| compound | symmetry | case | method | remark | result | experiment |
|---|---|---|---|---|---|---|
| KLuS2 | R-3m | - | r2SCAN meta-GGA | - | electron effective mass 0.52 m_e | - |
| NaO6Te2 | #227 | - | SevenNet-0 (machine-learned potential) | - | volume 15.8 Å³/atom | - |
| C5Nb2Si3 | #160 | [0001] axis strained uniaxially by -1% | GGA-PBEsol | - | mean transverse strain 0.228 % | - |
| AlAsIn3P3 | #156 | - | HSE06 hybrid DFT | - | calculated band gap 1.28 eV | - |
| ordered Cd0.5Hg0.5Te | #160 | - | GGA-PBE | - | volume 36.6 Å³/atom | - |
| cubic double perovskite O6Sr2WZn | - | - | GGA-PBEsol | - | volume 12.5 Å³/atom | volume = 12.59 Å³/atom (diffraction) |
| O5Ta2 | #65 | +0.5% biaxial strain parallel to (001) | rev-vdW-DF2 | - | volume 13.9 Å³/atom | unstrained O5Ta2 (Pmmm): volume = 12.73 Å³/atom (diffraction) |
| ordered VGe0.5Sn0.5 | #160 | - | GGA-PBEsol | - | density 6.555 g/cm³; mean distance to the nearest neighbour 2.406 Å; lattice constant a 4.482 Å; lattice constant c 12.81 Å; mean distance from the V site to its 4 nearest neighbours 2.521 Å | - |
| Al4PAs3 | Amm2 | - | r2SCAN meta-GGA | - | volume 22.3 Å³/atom | - |
| Ge2Sc2Te5 | #8 | - | GGA-PBE | - | formation energy -0.68 eV/atom | - |
| L10 NiPd | - | - | DFT-LDA | - | magnetic moment 0.51 μB/atom | - |
| ordered In0.5Ga0.5Se | #160 | - | GW (G0W0@PBEsol) | - | calculated band gap 1.05 eV | - |
| FeIr3 | Pm-3m | - | GGA-PBE | not the ground state | elastic constant C44 197.3 GPa; largest spin moment on one atom 2.810 μB; Poisson's ratio (Hill average) 0.258; longitudinal speed of sound in a polycrystal 5.143 km/s; transverse speed of sound in a polycrystal 2.937 km/s; elastic Debye temperature 403.3 K | - |
| Nb2O5 | #59 | [001] axis strained uniaxially by +2% | CHGNet 0.3.0 (machine-learned potential) | without LO-TO splitting | highest zone-center phonon 866 cm-1 | unstrained Nb2O5 (H, P2/m): highest zone-centre phonon = 995 cm⁻¹ (298 K) |
| C15 Al2Sc | #227 | - | GGA-PBEsol | - | Poisson's ratio (Hill average) 0.182; longitudinal speed of sound in a polycrystal 7.892 km/s; transverse speed of sound in a polycrystal 4.919 km/s; elastic Debye temperature 618.4 K | - |
| FeNiPdPt | #47 | - | GGA-PBE | - | lattice constant a 3.666 Å; lattice constant b 3.849 Å; lattice constant c 3.871 Å; density 12.65 g/cm³; mean distance to the nearest neighbour 2.658 Å | - |
| CuAl2-type NiTa2 | - | - | PET-OMat-S (machine-learned potential) | - | formation energy -0.24 eV/atom | - |
| FeCoB2 | Pmn21 | - | GGA-PBE | - | magnetic moment 0.28 μB/atom | - |
| GaIn2O6Sc | #187 | at a pressure of 6 GPa | GGA-PBE | - | lattice constant a 3.392 Å; lattice constant c 12.24 Å; density 5.994 g/cm³; mean distance to the nearest neighbour 2.034 Å; shortest distance from In to its first shell of neighbours 2.205 Å; longest distance from In to its first shell of neighbours 2.223 Å | - |
| AlAs3Ga2 | #156 | - | DFT-LDA | - | mean distance to the nearest neighbour 2.433 Å; lattice constant a 3.978 Å; lattice constant c 9.737 Å; mean distance from the As site to its 4 nearest neighbours 2.436 Å | - |
| r-BN | R3m | - | rVV10 | - | volume 9.1 Å³/atom | BN (F-43m): volume = 5.91 Å³/atom (diffraction) |
| Bi2GaSbTe6 | #8 | -1.5% biaxial strain parallel to (100) | rev-vdW-DF2 | - | volume 32.2 Å³/atom | - |
| KLiO6Ta2 | #146 | at a pressure of 9 GPa | MACE-MPA-0 (machine-learned potential) | - | volume 11.7 Å³/atom | - |
| MgZnO2 | Pmn21 | - | DFT-LDA | - | formation energy -2.35 eV/atom | - |
| Bi2GeTe4 | #160 | +3% biaxial strain parallel to (0001) | DFT-LDA | - | volume 31.6 Å³/atom | unstrained Bi2GeTe4 (R-3m): volume = 29.61 Å³/atom (diffraction) |
| TlGeI3 | Pm-3m | - | GGA-PBEsol | - | lowest optical phonon at the zone centre (negative if imaginary) -35.19 cm⁻¹ | - |
| ordered Mg0.5Zn0.5Se | #186 | +2.4% biaxial strain parallel to (0001) | PET-OMat-S+D3(BJ) (machine-learned potential) | - | volume 25.0 Å³/atom | - |
| InF3 | Pm-3m | -2% biaxial strain in the (110) plane | MACE-MPA-0+D3(BJ) (machine-learned potential) | - | energy relative to the unstrained cell 5.472 meV/atom; mean in-plane stress, positive in tension -2.458 GPa | - |
| AlSb | - | - | PET-OMAD-S (machine-learned potential) | - | shear modulus (Hill average) 29.41 GPa; Young's modulus (Hill average) 73.14 GPa; elastic constant C11 74.47 GPa; elastic constant C12 34.09 GPa; elastic constant C44 37.84 GPa; Poisson's ratio (Hill average) 0.244 | shear modulus = 31.1 GPa (zincblende, isotropic polycrystal average), Young's modulus = 83 GPa (polycrystal, 298 K), C11 = 87.69 GPa (zinc blende, 300 K), C12 = 44.2 GPa (ZnS type, single crystal, adiabatic), C44 = 41.55 GPa (sphalerite, 300 K, ultrasonic wave propagation), Poisson's ratio = 0.26 (polycrystal, 298 K) |
| AlB3N4 | #25 | at a pressure of 1 GPa | GFN1-xTB (tight binding) | - | volume 10.7 Å³/atom | - |
| Cd2MgO6Zn3 | #8 | under biaxial strain of +3.6% in the (100) plane, other dimensions fixed | GGA-PBEsol | doubtful: two programs disagree under PBEsol | energy relative to the unstrained cell 25.48 meV/atom | - |
| CuAu-type In0.5Ga0.5P | - | - | HSE06 hybrid DFT | - | calculated band gap 2.01 eV | In0.5Ga0.5P (alloy, F-43m): band gap = 1.9 eV (295 K) |